Simulation summary

Crystal & Symmetry & System & measured & Functional & Remark & Theoretical largest Eg near the Fermi energy [eV] & Theoretical HOMO-LUMO gap [eV] \\
\hline
strontium pyrotantalate & Fd-3m, cubic & neutral oxygen monovacancy (next to 4 Sr), cell size N_atoms = 44 & undoped Sr2Ta2O7 (Cmcm): band gap = 4.6 eV & DFT-PBEsol & doubtful: the moment doesn't fit the electron count, so bands are partly filled on this k-mesh & 1.978 & 0.000 \\